HSE12s gives a (010)-oriented surface of SrTiO$_3$ (P2$_1$/m, monoclinic) (3.8 Å film) a conduction band minimum below the vacuum level of 1.18 eV. Experimentally, SrTiO3 (perovskite, Pm-3m) has an electron affinity of 4.1 eV (single crystal).

r²SCAN+SOC predicts that a (10$\bar{1}$1)-oriented surface of Li$_2$CaAg$_2$As$_2$ (R$\bar{3}$m, rhombohedral) (7.5 Å film) has a conduction band minimum below the vacuum level of 3.07 eV.

MS0 predicts that a (001)-oriented surface of ordered PbS$_{0.75}$Se$_{0.25}$ (P2$_1$/m, monoclinic) (11.9 Å film) has a conduction band minimum below the vacuum level of 3.06 eV.

DFT-PBEsol predicts that a (100)-oriented surface of Cs$_3$AgF$_4$ (Immm, orthorhombic) (6.0 Å film) has a conduction band minimum below the vacuum level of 1.79 eV.

r²SCAN+rVV10 gives an ultrathin sheet of NiS$_2$ (P2$_1$/c, monoclinic) (2 layers) a conduction band minimum below the vacuum level of 4.62 eV.

vdW-DF-cx gives the (010) surface of TlF3 (Pnma) (7.1 Å film) a conduction band minimum below the vacuum level of 7.45 eV.

r²SCAN+D3(BJ)-ATM gives a (010)-oriented surface of AgInTe$_2$ (Pna2$_1$, orthorhombic) (13.6 Å film) a conduction band minimum below the vacuum level of 4.04 eV.

DFT-HSE06 predicts that a (0001)-oriented surface of Na$_3$Bi (P$\bar{3}$c1, trigonal) (14.4 Å film) has a conduction band minimum below the vacuum level of 2.61 eV.

HSE12s predicts that a thin film exposing the (001) face of CaTiF$_6$ (about 8 Å thick, with Br for the outermost F) has a conduction band minimum below the vacuum level of 4.41 eV.

DFT-r2SCAN gives a (100)-oriented surface of GeTe (P4/m, tetragonal) (11.1 Å film) a conduction band minimum below the vacuum level of 4.13 eV. In the lab, GeTe (R3m) shows an electron affinity of 4.2 eV (2e+20 carriers per cm³, from Al-Al2O3-GeTe junction, tunnelling).

DFT (LDA) gives an ultrathin sheet of ZrSnS$_4$ (Cm, monoclinic) (4 layers) a conduction band minimum below the vacuum level of 6.50 eV.

HSEsol gives vanadium incorporated on the Hf sublattice (next to 6 S) in a sheet of Hf$_2$SnS$_5$Se (1 in 6) a conduction band minimum below the vacuum level of 5.88 eV.

r²SCAN+rVV10 gives the (10-10) surface of Rb2LiCrI6 (P-3m1) (20.5 Å film) a conduction band minimum below the vacuum level of 4.10 eV.

DFT-HSE06 gives a (11$\bar{2}$0)-oriented surface of Mg$_2$Zn$_3$SSe$_4$ (R3m, rhombohedral) (6.0 Å film) a conduction band minimum below the vacuum level of 3.19 eV.

rev-vdW-DF2 predicts that an ultrathin sheet of TiCl$_2$ (Fmm2, orthorhombic) (3 layers) has a conduction band minimum below the vacuum level of 3.63 eV.

DFT-HSE06 predicts that a thin film exposing the (10$\bar{1}$0) face of MgSc$_2$SnO$_6$ (about 9 Å thick (on the ordered crystal's own axes)) has a conduction band minimum below the vacuum level of 3.62 eV.

DFT-PBEsol gives a (010)-oriented surface of OsBiSe (P2$_1$/c, monoclinic) (12.8 Å film) a conduction band minimum below the vacuum level of 4.44 eV.

DFT-HSE06 predicts that a (110)-oriented surface of K$_3$NbSe$_2$Te$_2$ (Fmm2, orthorhombic) (12.1 Å film) has a conduction band minimum below the vacuum level of 3.46 eV.

r²SCAN-L predicts that an ultrathin sheet of ordered PtS$_{0.5}$Te$_{1.5}$ (C2/m, monoclinic) (2 layers) has a conduction band minimum below the vacuum level of 4.58 eV.

DFT-r2SCAN gives a (110)-oriented surface of WVO$_4$ (I4$_1$md, tetragonal) (4.7 Å film) a conduction band minimum below the vacuum level of 5.07 eV.

DFT-HSE06 gives an ultrathin sheet of Ti$_2$TeSe$_6$ a conduction band minimum below the vacuum level of 4.93 eV.

DFT-r2SCAN gives the (010) surface of InAl2P2As (Cm) (8.0 Å film) a conduction band minimum below the vacuum level of 4.02 eV.

r²SCAN-L predicts that an ultrathin sheet of CaPS$_3$ has a conduction band minimum below the vacuum level of 3.93 eV.

rVV10 gives an ultrathin sheet of CaTlI$_3$ (P2$_1$/m, monoclinic) (4 layers) a conduction band minimum below the vacuum level of 3.01 eV.

DFT-r2SCAN predicts that a (010)-oriented surface of InGa$_4$P$_4$As (Cm, monoclinic) (7.9 Å film) has a conduction band minimum below the vacuum level of 4.01 eV.

PBEsol+D3 predicts that an ultrathin sheet of BiSeBr (P6$_3$mc, hexagonal) (4 layers) (remark: doubtful) has a conduction band minimum below the vacuum level of 5.88 eV.

DFT-r2SCAN gives the (010) surface of Mg2CdTe3 (Cc) (13.7 Å film) a conduction band minimum below the vacuum level of 3.42 eV.

HSE06+D3 predicts that an ultrathin sheet of Zr$_2$TiS$_6$ (C2/m, monoclinic) (2 layers) has a conduction band minimum below the vacuum level of 5.34 eV.

DFT-r2SCAN predicts that a (010)-oriented surface of Ag$_2$CdSiS$_3$Se (Cm, monoclinic) (15.7 Å film) has a conduction band minimum below the vacuum level of 4.46 eV.

WC gives a (110)-oriented surface of VN (I4$_1$md, tetragonal) (7.5 Å film) a conduction band minimum below the vacuum level of 3.14 eV.

HISS gives a thin film exposing the (101) face of CaCl$_2$ (about 14 Å thick) a conduction band minimum below the vacuum level of 1.67 eV.

HISS predicts that a (010)-oriented surface of M'-type GdTaO$_4$ (10.9 Å film) (remark: doubtful: the k-points may have missed a band edge, or a crossing of bands) has a conduction band minimum below the vacuum level of 2.72 eV.